Computed values

Within r²SCAN+rVV10, Ca1 Ge1 Mg1 O7 Si1 Sr1 in P2_1, no. 4 is found to have a bulk modulus B of 92 GPa. The (01-11) facet of F2 K1 O4 Y3 in P-3m1, no. 164 was studied in r²SCAN+rVV10, where its surface energy per unit area equals 0.92 J/m². The (311) surface of KBaScMoO6 in F-43m was studied in DFT-r2SCAN (remark: may be polar), where its surface energy per unit area equals 1.19 J/m². Within DFT-r2SCAN, N19 Nb18 in Pmm2, no. 25 is found to have a total magnetic moment per atom of 0.00 Bohr magnetons per atom. Hf8ON2 in C2/m was studied in r²SCAN+rVV10, where its total magnetic moment per atom equals 0.00 Bohr magnetons per atom. Within DFT-r2SCAN, Ag1 Sc1 Te6 Ti1 Zr1 in P312, no. 149 is found to have a volume of 30.1 Å³ per atom. Ga1 Ge2 Si15 Te2 in P-3m1, no. 164 was studied in DFT-HSE06, where its calculated band gap Eg equals 0.00 eV. Within DFT-r2SCAN, the (101) surface of Zn15Hf16RuO48 in P1 is found to have a surface energy per unit area of 1.43 J/m². Au1 O3 P1 in P2_1/c, no. 14 was studied in DFT-r2SCAN, where its total magnetic moment per atom equals 0.00 Bohr magnetons per atom. As1 Ge9 Mg8 N31 Sn7 Zn8 in P1, no. 1 was studied in HSEsol, where its calculated band gap in the presence of spin-orbit coupling equals 2.13 eV and its density ρ equals 5.65 g/cm^3. AgAlSiS4 in I-4 was studied in DFT-HSE06, where its volume equals 22.4 Å³ per atom. chromia in R-3c, no. 167 was studied in DFT-HSE06, where its calculated band gap Eg equals 4.53 eV. In experiments on Cr2O3 (R-3c), the band gap is 3.5 eV (eskolaite). Within the study of adsorption in HSE06+D4 (starting from r²SCAN's structures), the (100) surface of LiCu3Ti2O6 in C2/m (slab: large) is found to have a HSE06-D4 adsorption energy of CO of -0.36 eV. The (0 0 1) facet of S2 Se14 Tl1 V8 in Pm, no. 6 (another cut) was studied in DFT-r2SCAN, where its surface energy per unit area equals 0.06 J/m². The (1 0 1) facet of Cu1 Hf1 Sb2 in I-42d, no. 122 was studied in r²SCAN+rVV10, where its surface energy per unit area equals 0.11 J/m². Within DFT-r2SCAN, As2 In1 Te2 Y3 in R3m, no. 160 is found to have a density ρ of 5.57 g/cm^3, a decomposition energy (negative if stable) of 113 meV/atom, a crystal binding energy relative to isolated atoms of 4.52 eV per atom and a Fermi-level density of states of 0.08 per eV per atom. Within r²SCAN+U, manganese metasilicate clinopyroxene is found to have a volume of 11.5 Å³ per atom. In experiments on MnSiO3 (P21/c), the volume is 11.39 Å³/atom (diffraction). Within DFT-r2SCAN, N2 Ta1 Y1 in P6_3/mmc, no. 194 is found to have a density ρ of 10.26 g/cm^3, a decomposition energy (negative if stable) of 24 meV/atom, a crystal binding energy relative to isolated atoms of 7.05 eV per atom and a Fermi-level density of states of 0.02 per eV per atom. Ag12 Au18 Cu3 Pd1 Pt2 in P-3m1, no. 164 was studied in DFT-r2SCAN, where its density ρ equals 15.23 g/cm^3, its decomposition energy (negative if stable) equals 73 meV/atom, its crystal binding energy relative to isolated atoms equals 3.44 eV per atom and its Fermi-level density of states equals 0.26 per eV per atom. Within the study of doping limits (r²SCAN+rVV10, against HSE06's band edges), Al1 Be1 P1 Se1 in P3m1, no. 156 is found to have a Fermi-level limit for hole doping, measured upward from the top of the valence band of 0.46 eV, an n-type dopability limit below the conduction-band minimum (CBM) of 0.98 eV and a lower of the n-type and p-type doping limits of 0.46 eV. Within DFT-r2SCAN, Sn2Te3 in R-3m is found to have a density ρ of 6.28 g/cm^3, a decomposition energy (negative if stable) of 2 meV/atom, a crystal binding energy relative to isolated atoms of 2.88 eV per atom and a Fermi-level density of states of 0.53 per eV per atom. O5 Ra3 Si1 in I4/mcm, no. 140 was studied in G0W0 with spin-orbit coupling, where its calculated band gap Eg equals 5.16 eV. Within r²SCAN+U+rVV10, copper(II) chromate in Imma, no. 74 is found to have a total magnetic moment per atom of 0.00 Bohr magnetons per atom. BiSbO3 in Pna21 was studied in DFT-r2SCAN, where its total magnetic moment per atom equals 0.00 Bohr magnetons per atom.